Computed values

Compound; Space group; Functional; Magnetic moment [μB per atom]; measured
quaternary Heusler MnCoNiSn; F-43m; r²SCAN+rVV10; 1.49; saturation moment per atom = 1.2 μB (5 K, magnetisation isotherm to 50 kOe)